{"formula": "rock-salt SrO", "sg": "Fm-3m", "case": "at 9 GPa", "observed": "SrO (Fm-3m): smallest direct gap = 5.79 eV (at X, at an unstated temperature, by optical measurements, on a single crystal)", "xc": "GW (G₀W₀@PBE)", "calculated min. direct gap [eV]": 4.886}
{"formula": "fluorite-type SrCl2", "case": "uniaxial [111] strain of -1.5%", "observed": "unstrained SrCl2 (Fm-3m): band gap = 7.5 eV", "xc": "GW (G₀W₀@PBE)", "calculated min. direct gap [eV]": 8.040}
{"formula": "c-BAs", "case": "(111) biaxial strain, ε = -2.4%", "observed": "unstrained BAs (F-43m): smallest direct gap = 4.12 eV (298 K, ellipsometry)", "xc": "GW (G₀W₀@PBEsol)", "calculated min. direct gap [eV]": 3.660}
{"formula": "zincblende AlAs", "sg": "F-43m", "case": "in the unit cell of GaAs", "observed": "unstrained AlAs (zincblende, F-43m): smallest direct gap = 3.02 eV (300 K)", "xc": "DFT-PBE", "calculated min. direct gap [eV]": 2.042}